Simulation summary

monoclinic Hg1 Se4 Zn3 [Pm, no. 6]
functional: DFT-PBEsol
volume: 24 Å³ per atom

B2 NiZr
functional: DFT (r2SCAN)
volume: 16 Å³ per atom
experimental value: NiZr (Cmcm): volume = 16.65 Å³/atom (diffraction)

In2GeHfO7 [Cm]
functional: DFT-PBEsol
volume: 14 Å³ per atom

SnGe7Se8 [Cm], +0.8% biaxial strain in the (001) plane
functional: DFT (LDA)
volume: 23 Å³ per atom

tetragonal Cd2 S3 Zn1 [I4̄m2, no. 119]
functional: PW91
volume: 24 Å³ per atom

trigonal In6 N1 P5 [P31m, no. 157]
functional: DFT-PBEsol
volume: 23 Å³ per atom

orthorhombic Ge1 Si3 Sn2 [Imm2, no. 44], (001)-plane biaxial strain: +2%
functional: DFT (LDA)
volume: 24 Å³ per atom

Cu2InAlS4 [I-4], +1% biaxial strain in the (001) plane
functional: DFT-PBE
volume: 20 Å³ per atom

rhombohedral potassium chromium disulfide (KCrS₂) [R3̄m, no. 166], magnetic moments reversed on every other (101̄0) plane
functional: DFT-PBE
volume: 20 Å³ per atom
experimental value: KCrS2 (R-3m): volume = 19.99 Å³/atom (diffraction)

orthorhombic Cs1 F7 Ni2 [Cmmm, no. 65]
functional: PBE+U
volume: 16 Å³ per atom

tetragonal Hg1 S1 Sn1 Te1 [P4/mmm, no. 123]
functional: DFT (r2SCAN)
volume: 27 Å³ per atom

tetradymite-type Sb2SeTe2 [R-3m], +3% uniaxial strain along [11-20]
functional: r2SCAN+D4
volume: 31 Å³ per atom
experimental value: unstrained Sb2SeTe2 (R-3m): volume = 30.32 Å³/atom (302 K, diffraction)

monoclinic Ge1 Ni1 Pt1 Si1 [P2₁/m, no. 11]
functional: SevenNet-l3i5 (machine-learned potential)
volume: 15 Å³ per atom

orthorhombic Se4 Sn1 Ti1 [Pmc2₁, no. 26]
functional: rVV10
volume: 25 Å³ per atom

cubic Mg1 Sc4 Se8 Zn1 [F4̄3m, no. 216]
functional: DFT-PBEsol
volume: 24 Å³ per atom

10H-silicon carbide [P3m1, no. 156]
functional: DFT (r2SCAN)
volume: 10 Å³ per atom
experimental value: volume = 10.34 Å³/atom (diffraction)

rhombohedral F2 H2 In1 Li1 [R3m, no. 160], P = 2 GPa
functional: DFT-PBEsol
volume: 11 Å³ per atom

cubic Cd2 O6 Si1 Ti1 [Fm3̄m, no. 225]
functional: MACE-MPA-0+D3(BJ) (machine-learned potential)
volume: 10 Å³ per atom

orthorhombic Al2 Ba3 Sn2 [Immm, no. 71], (001)-plane biaxial strain: +2.4%
functional: DFT (r2SCAN)
volume: 37 Å³ per atom
experimental value: unstrained Al2 Ba3 Sn2 (Immm): volume = 35.41 Å³/atom (diffraction)

rhombohedral Ge2 Si1 Sn1 [R3m, no. 160], -2.4% uniaxial strain parallel to [0001]
functional: DFT-PBEsol
volume: 24 Å³ per atom

tetragonal Ge1 Rh6 Si1 [P4/mmm, no. 123]
functional: PET-OMat-S (machine-learned potential)
volume: 14 Å³ per atom

monoclinic C6 Hf2 Ta3 W1 [Cm, no. 8]
functional: MACE-MPA-0 (machine-learned potential)
volume: 11 Å³ per atom

ZnIn2P2I2 [R3m]
functional: rVV10
volume: 31 Å³ per atom

B2 LiMg [Pm-3m], at 1.5 GPa
functional: DFT-PBE
volume: 19 Å³ per atom

orthorhombic O6 Pb1 Sn1 Sr1 Ti1 [Pmm2, no. 25], (001)-plane biaxial strain: -1.5%
functional: DFT (LDA)
volume: 12 Å³ per atom

orthorhombic BST50 (BaSrTi₂O₆) [Amm2, no. 38]
functional: DFT (r2SCAN)
volume: 12 Å³ per atom

CoNiSi4 [R-3m]
functional: DFT-PBE
volume: 13 Å³ per atom

Sc2GaN3 [Cm]
functional: PET-OMAD-S (machine-learned potential)
volume: 12 Å³ per atom

hexagonal Nb1 S4 Sb1 [P6̄m2, no. 187], (0001)-plane biaxial strain: +1%
functional: DFT (LDA)
volume: 20 Å³ per atom

trigonal Nb1 S2 Se2 Ta1 [P3m1, no. 156]
functional: PBE+D3(BJ)
volume: 20 Å³ per atom

Pt2AgCu5 [Cmmm], +1.5% biaxial strain in the (010) plane
functional: DFT-PBEsol
volume: 13 Å³ per atom

cubic strontium magnesium tungstate, P = 2 GPa
functional: PET-OMAD-S+D3(BJ) (machine-learned potential)
volume: 12 Å³ per atom